[DFT (r2SCAN)] caesium silver antimony chloride double perovskite, at 2 GPa: average volume per atom = 29 Å^3/atom [expt.: Cs2AgSbCl6 (Fm-3m) at ambient pressure: volume 30.32 Å³/atom (213 K, diffraction)]
[DFT-PBE] LaCdGe in P63mc: density of states N(E) averaged over approximately EF ± 0.2 eV = 0.802 states/eV per atom
[DFT (r2SCAN)] TaNb2 in Fd-3m, #227: orientationally averaged unscreened plasma frequency = 4.294 eV, ρ0λ averaged over transport directions = 12.96 10⁻¹⁶ Ω m², isotropic Poisson ratio (VRH) = 0.357, longitudinal sound velocity vl (polycrystalline) = 4.955 km/s, polycrystalline transverse sound velocity = 2.333 km/s, θD from elastic constants = 295.6 K
[GW (G₀W₀@PBEsol)] HfNiGe in F-43m, -3.6% biaxial strain in the (001) plane, other dimensions held: calculated direct gap Eg,dir = 1.773 eV